AM05 gives NbBiSr2O6 (Pmm2) (remark: doubtful: it includes the strain energy of another functional's geometry) an energy of formation of -2.3 eV per atom.

DFT-PBEsol predicts that ordered Na0.5Li0.5O (P3m1) has a density of 2.472 g/cm³, a mean distance to the nearest neighbour of 1.893 Å, a lattice constant a of 3.459 Å, a lattice constant c of 8.026 Å and a mean distance from the O site to its first shell of neighbours of 1.546 Å.

AM05 gives PbSi9 (I-4) a calculated smallest direct gap of 0.985 eV.

HSE03 predicts that PbSn2SeTe2 (P-3m1) has a calculated smallest direct gap of 0.343 eV.

MEAM (force field) predicts that Co3Cu5 (P-6m2) (pressurized to 12 GPa) has a volume of 12 Å³ per atom.

revTPSS gives Y2In2AlN5 (Imm2) (at 9 GPa) a calculated smallest direct gap of 1.734 eV.

Experimentally, Cu (Fm-3m) has a volume of 11.49 Å³/atom (180 K, diffraction). DFT (LDA) predicts that Cu (copper) (I4/mmm) has a volume of 11 Å³ per atom.

Experiment gives CuPd (Pm-3m) a volume of 13.34 Å³/atom (diffraction). DFT-PBE predicts that B2 CuPd (Pm-3m) has a volume of 14 Å³ per atom.

PBE0@PBE predicts that ordered Hf0.5Zr0.5O2 (Pmmn) (+1.5% equibiaxial strain in (001)) has a calculated band gap of 6.7 eV.

Measurements on SnSe (Fm-3m) find a volume of 27.27 Å³/atom (diffraction). rev-vdW-DF2 gives orthorhombic tin selenide (Pnma) a volume of 27 Å³ per atom.

WC predicts that EuTe (europium telluride) (Fm-3m) (+2% [111] uniaxial strain) has a net moment of 3.5 μB per atom.

optB88-vdW gives SnTiBa2O6 (P4/mmm) (+0.8% equibiaxial strain in (001)) an energy relative to the unstrained cell of 1.510 meV/atom and a mean in-plane stress, positive in tension of 2.432 GPa.

Experimentally, unstrained FeSi (B20, P213) has a band gap of 0.06 eV (approximate value). DFT (r2SCAN) gives epsilon-iron monosilicide (+2% equibiaxial strain in (111)) a calculated band gap of 0.3 eV.

DFT-PBEsol gives Nb4MnC2S4 (P2/m) (+3% uniaxial strain along [100]) a lattice constant a of 5.816 Å, a lattice constant b of 3.241 Å, a lattice constant c of 8.453 Å, a density of 6.199 g/cm³, a mean distance to the nearest neighbour of 2.250 Å and a shortest distance from C to its first shell of neighbours of 2.185 Å.

SevenNet-0 (machine-learned potential) gives NiCo4Si10 (Immm) (pressurized to 8 GPa) a volume of 12 Å³ per atom.

DFT-PBE gives La2RuBiO6 (R3) (pressurized to 10 GPa) (remark: doubtful: the cells may differ in a second way, such as a distortion that only some of them made, so their differences needn't come from the stated change) a change in volume of -9.457 %.

PET-MAD-S 1.6+D3(BJ) (machine-learned potential) predicts that Y3GaSc2N6 (Cm) has a bulk modulus of 151 GPa.

DFT (r2SCAN) gives Sr2OF2 (Cmmm) a mean electron mass of 0.56 electron masses.

DFT-PBE predicts that Pd5Cu2 (C2/m) has a shortest distance from Pd to its first shell of neighbours of 2.648 Å and a longest distance from Pd to its first shell of neighbours of 2.868 Å.

PBE+D3(BJ) gives TiSeTe (Pm) a volume of 24 Å³ per atom.

PET-OMat-S (machine-learned potential) gives ordered Rb0.5Li0.5S (P3m1) an energy of formation of -0.7 eV per atom.

DFT (r2SCAN) gives V5ZrCN5 (P3m1) (-1% equibiaxial strain in (0001)) a density of states within about 0.4 eV of the Fermi level of 0.394 states/eV per atom, an energy relative to the unstrained cell of 4.162 meV/atom and a mean in-plane stress, positive in tension of -7.100 GPa.

DFT-PBE gives Al2Li3 (R-3m) (+2.4% equibiaxial strain in (11-20)) a density of states within about 0.2 eV of the Fermi level of 0.200 states/eV per atom, an energy relative to the unstrained cell of 5.248 meV/atom and a mean in-plane stress, positive in tension of 2.215 GPa.

DFT-PBEsol predicts that ordered ZrSi0.5Ge0.5 (Pmn21) has a volume of 18 Å³ per atom.

GFN1-xTB (tight binding) predicts that In5GaN6 (P3m1) (+3% biaxial strain in the (0001) plane) has an energy relative to the unstrained cell of 12.13 meV/atom and a mean in-plane stress, positive in tension of 3.795 GPa.

rev-vdW-DF2 predicts that WMo2ReS8 (Pmm2) (+2.4% uniaxial strain along [010]) has a longest distance from W to its first shell of neighbours of 2.413 Å and a mean transverse strain of -0.126 %.

DFT-PBEsol gives Tl3AsSe3 (thallium arsenic selenide) (R3m) ([1-100]–[11-20] shear strain: +1.5%) an energy relative to the unstrained cell of 0.034 meV/atom and a shear stress of 0.076 GPa.

DFT-PBEsol predicts that Zr7Sr2O16 (R-3) has a lattice constant a of 6.390 Å, a lattice constant c of 26.72 Å, a density of 5.641 g/cm³ and a mean distance to the nearest neighbour of 2.118 Å.

MACE-MPA-0+D3(BJ) (machine-learned potential) predicts that vacancy-ordered double perovskite cesium tellurium iodide has a bulk modulus of 13 GPa.

DFT (r2SCAN) predicts that Nb3Hf5C8 (P4mm) has a density of states within about 0.4 eV of the Fermi level of 0.233 states/eV per atom.

vdW-DF-cx predicts that PbSn2SSe2 (P3m1) has an energy of formation of -0.6 eV per atom.

DFT-PBE gives ZrMnO3 (R3c) (-2% equibiaxial strain in (0001)) a largest spin moment on one atom of 4.305 μB, an energy relative to the unstrained cell of 8.954 meV/atom and a mean in-plane stress, positive in tension of -5.550 GPa.